Calculations on TaOI2 (C2/m) with HSE06+D3 yield a magnetic moment of 0.0 μ_B/atom.
Calculations on Li2AuGa3(0001) surface (P3m1) with r2SCAN meta-GGA yield a surface energy σ of 0.5 J/m^2.
Calculations on Sr3ScGaO6 (R-3c) (ion: H, by: interstitial, directions: 3) with r2SCAN (on a learned potential's structures, which DFT didn't relax again where its forces were small, with any size correction from that potential's own relaxations) yield an E_m (H_i, 3D) of 0.78 eV.
Calculations on LaNiSi (P4/nmm) with r2SCAN meta-GGA yield an enthalpy of formation of -0.7 eV/atom.
Calculations on Na on Ca's site in CaPdF4 (I4/mcm) with the study of a defect (r2SCAN, against HSE06's band edges, with one trapped carrier's self-interaction removed) yield a ΔH_f of the defect at E_F = E_VBM + E_g/2 in its most favorable growth limit of -0.21 eV.
With HSE (32% exact exchange) defect energies with charge neutrality, we obtain for AlGaN with 80% Al content doped with 10^19.5 cm⁻³ of silicon and grown at 900 °C under Δμ(N) = −0.75 eV a log₁₀ of the free-electron density n_e in cm⁻³ of 15.33 and a donor chemical potential relative to saturation of 0.509 eV.
With PBEsol, we obtain for Si: the Si(001) surface with 1 B, 2 P and 2 H added, and 2 Si removed, structure c9e5cf an E_rel (start = 0) of -2.21 eV.
With RPBE, we obtain for the (111) surface of Pr2Ni3As2P2 (P-4m2) a RPBE-calculated adsorption energy E_ads for CH3 of 0.84 eV, an E_ad of C using RPBE of 3.12 eV and a RPBE-calculated ΔE_ads(C) − ΔE_ads(CH3) of 2.28 eV.
With r2SCAN meta-GGA, we obtain for MgNiSn (Pnma) an enthalpy of formation of -0.2 eV/atom.
Experimentally, BiSbO4 (C2/c) has a volume of 12.86 Å³/atom (293 K, diffraction). With r2SCAN+rVV10, we obtain for kyawthuite (BiSbO4) (C2/c) an atomic volume of 13 Å³ per atom.
With r2SCAN+rVV10, we obtain for KZn4P3 (R-3m) a magnetic moment of 0.0 μ_B/atom.
Calculations on Tl2Sr3Pb2F12 (C2/m) with r2SCAN meta-GGA yield a magnetic moment of 0.0 μ_B/atom.
Calculations on BiPtTe (P213) with r2SCAN meta-GGA yield an enthalpy of formation of -0.4 eV/atom.
Calculations on chalcopyrite BeCN2 with HSE06 hybrid DFT yield a calculated VBM–CBM gap of 5.2 eV.
With PBEsol, we obtain for ZrO2: monoclinic ZrO2 with 2 Al and 1 Cl added, and 2 Zr removed, in charge state −1, structure d420bc an E_rel (start = 0) of -1.58 eV.
Calculations on the +0.5% strained F-Si(O)(O)-O-Si-CH3 dimer with r2SCAN ΔSCF with a full core hole yield an O 1s XPS peak shift of -0.27 eV and a Si 2p core-level shift of the right atom of 1.16 eV.